Computed values

ordered ScCuSTe<sub>0.5</sub>Se<sub>0.5</sub> in Cm / HISS / computed energy band gap 1.6 eV
PbSe in R-3m / PBE0 / computed energy band gap 1.3 eV [experimental value: PbSe (Fm-3m): band gap = 0.28 eV (direct)]
rocksalt NaF, biaxial ε<sub>∥</sub> = +1.5%, (111) plane / HSE06 / computed energy band gap 8.5 eV [experimental value: unstrained NaF (Fm-3m): band gap = 11.5 eV]
In<sub>2</sub>Al<sub>4</sub>N<sub>3</sub>P<sub>3</sub> in Cm / PBE0 / computed energy band gap 1.7 eV
TaMoRuPt in Pmmm / WC / computed energy band gap 0.0 eV
ordered Sc<sub>0.25</sub>In<sub>0.25</sub>Ga<sub>0.5</sub>N in R-3m, (0001) plane strained biaxially by +2.4%, remaining dimensions unchanged / SCAN+rVV10 / computed energy band gap 1.6 eV
SrHg<sub>2</sub>In<sub>2</sub> in I4/mmm / HSE06 / computed energy band gap 0.0 eV
SrZnCdF<sub>6</sub> in P312, biaxial ε<sub>∥</sub> = -1%, (0001) plane / r2SCAN / computed energy band gap 4.9 eV
Na4AuIBrCl in P2/m, -0.8% uniaxial strain along [001] / HSE06 / computed energy band gap 2.9 eV
Y<sub>2</sub>O<sub>2</sub>Se in P-3m1, ε_[11-20] = -3%, uniaxial / PBEsol / computed energy band gap 1.8 eV
HPbSeCl in C2/m, biaxial ε<sub>∥</sub> = +1.5%, (001) plane / DD-r²SCANH+SOC / computed energy band gap 2.7 eV
K2BaTa2O7 in I4/mmm, at 8 GPa / HSE06 / computed energy band gap 3.7 eV
ordered Li<sub>3</sub>As<sub>0.5</sub>Sb<sub>0.5</sub> in P-6m2 / LDA+SOC / computed energy band gap 0.2 eV
SnSSe in P2<sub>1</sub>/m / evGW0@r²SCAN / computed energy band gap 1.7 eV [experimental value: SnSSe (alloy, P-3m1): band gap = 1.59 eV (nanostructure, diffuse reflectance)]
ordered CGe<sub>0.6</sub>Si<sub>0.4</sub> in R3m / r2SCAN / computed energy band gap 0.0 eV
CuZrSe<sub>2</sub> in P-3m1 / HSE06 / computed energy band gap 0.0 eV
ordered Rb<sub>0.5</sub>Na<sub>0.5</sub>ZnP in P4mm / B3PW91 / computed energy band gap 1.6 eV
Ti<sub>3</sub>W<sub>3</sub>Au<sub>2</sub> in R32 / MS-PBEl / computed energy band gap 0.0 eV
Pb<sub>2</sub>TeI<sub>2</sub> in R-3m / HSE06 / computed energy band gap 2.0 eV
MgScTiCSn in Pmmm, ε_[010] = +1.5%, uniaxial / HSE06 / computed energy band gap 0.0 eV
NbZn in P4/mmm / WC / computed energy band gap 0.0 eV
YCu<sub>2</sub>Si in P6<sub>3</sub>/mmc / OFR2 / computed energy band gap 0.0 eV
YNi<sub>3</sub>Cu<sub>2</sub> in P6/mmm / HSE12s+SOC / computed energy band gap 0.0 eV
Mg<sub>3</sub>PtZn<sub>2</sub> in P4/mmm, constrained to the Mg<sub>3</sub>PtAu<sub>2</sub> lattice / HISS / computed energy band gap 0.0 eV
BaSrO4 in Cmmm / DD-RSH-CAM / computed energy band gap 6.3 eV
TaNiP in P-6m2 / HSE06 / computed energy band gap 0.0 eV
gamma-Si<sub>3</sub>N<sub>4</sub> in Fd-3m / HSE06 / computed energy band gap 4.8 eV [experimental value: band gap = 4.8 eV (cubic spinel, powder, soft X-ray absorption and emission spectroscopy)]
NiAu<sub>5</sub>Pd<sub>2</sub> in C222 / HISS / computed energy band gap 0.0 eV
rock-salt TlBr in Fm-3m / LDA / computed energy band gap 1.5 eV [experimental value: TlBr (cubic, Pm-3m): band gap = 2.68 eV (298 K)]
Mg<sub>2</sub>YSi<sub>2</sub> in I4/mmm / HSE06 / computed energy band gap 0.0 eV
Zr3RuPt2 in P4/mmm / r2SCAN / computed energy band gap 0.0 eV
Ba4RhAsBrCl in P2/m / sX-LDA / computed energy band gap 0.8 eV